According to r²SCAN+D3(BJ), SO2 (Fm-3m, no. 225) has an atomic volume of 9.6 A^3/atom. In experiments on SO2 (Aea2), the volume is 18.45 Å³/atom (143 K, diffraction).
At the PET-OMAD-S (machine-learned potential) level, BiHfSc (I4/mmm, no. 139) shows an atomic volume of 23.2 A^3/atom.